Computed values

Task: estimate the hybrid DFT (HSE06) result for S1 Te1 V1 (space group No. 156).
Answer: largest single-site spin moment (m_max) 1.774 μ_B

Task: estimate the DFT (PBE) result for ordered In0.5Al0.5P (space group No. 115) (+1% biaxial strain in the (001) plane, other dimensions held).
Answer: nearest-neighbor distance averaged over all atoms 2.459 Å, shortest P–X distance (X in the first shell) 2.421 Å and d_max from P to its first coordination shell 2.573 Å

Task: estimate the DFT (r2SCAN) result for Au3 P1 S3 (space group No. 161).
Answer: average volume per atom 21.7 Å^3/atom

Q: What does DFT (PBEsol) give for Zr (space group Fm-3m)?
A: The average volume per atom is 22.3 Å^3/atom.
Experimentally, Zr (Im-3m) has a volume of 23.72 Å³/atom (diffraction).

Q: What does DFT (PBE) give for TiAl3-type TaGa3?
A: The density is 10.03 g/cm^3, the nearest-neighbor distance averaged over all atoms is 2.715 Å, the a-axis length is 3.840 Å, the unit-cell edge length c is 8.765 Å and the mean Ga-site bond distance (CN = 12) is 2.847 Å.
As measured, it has a = 3.79, c = 8.94 Å (diffraction).

Task: estimate the DFT (PBEsol) result for ordered Mg0.5Cd0.5S0.5Se0.5 (space group No. 25) (+1% uniaxial strain along [010]).
Answer: strain energy 0.338 meV atom⁻¹ and uniaxial stress σ (positive in tension) 0.459 GPa

Task: estimate the rSCAN result for Au1 Cr1 Te2 (space group No. 164).
Answer: total magnetic moment per atom 0.81 μB/atom

Task: estimate the DFT (PBEsol) result for rock-salt NbC (remark: without LO-TO splitting).
Answer: highest-frequency Γ mode without LO–TO splitting 542 1/cm
In experiments on it, the zone-centre TO phonon is 17 THz (zone-centre optical mode, TO and LO not distinguished).

Task: estimate the r2SCAN+rVV10 result for ordered BaZr0.5Ti0.5O3 (space group No. 25).
Answer: calculated minimum direct band gap 3.144 eV

Q: What does PET-OMat-S (machine-learned potential) give for PtSi (space group F-43m)?
A: The compression modulus is 126 GPa.

Q: What does LDA (VWN) give for Co1 La1 O3 (space group No. 74) (spins ferromagnetic)?
A: The total magnetic moment per atom is 0.28 μB/atom.
In the lab, Co1 La1 O3 (phase not stated) shows a saturation moment per atom of 0.14 μB (film, 10 K, epitaxially strained on LSAT(111)).

Task: estimate the DFT (r2SCAN) result for Na2NiV3O10 (space group Pm).
Answer: largest single-site spin moment (m_max) 1.750 μ_B

Task: estimate the HSE06@PBE result for CaF2 (space group Fm-3m) (+2% biaxial strain in the (001) plane, other dimensions held).
Answer: calculated minimum direct band gap 9.134 eV
Measurements on unstrained CaF2 (Fm-3m) find a smallest direct gap of 12.1 eV (far-UV reflectance).

Task: estimate the revPBE result for B2 CaHg.
Answer: average volume per atom 25.9 Å^3/atom

Task: estimate the DFT (PBEsol) result for Al1 As1 Cl1 Cu1 (space group No. 160) (-1.2% biaxial strain in the (0001) plane).
Answer: directionally averaged hole effective mass (harmonic mean) 0.316 m0, strain energy 2.557 meV atom⁻¹ and average in-plane stress (tensile positive) -1.522 GPa

Q: What does PET-OMat-S (machine-learned potential) give for CaNi2As2 (space group I4/mmm)?
A: The average volume per atom is 16.7 Å^3/atom.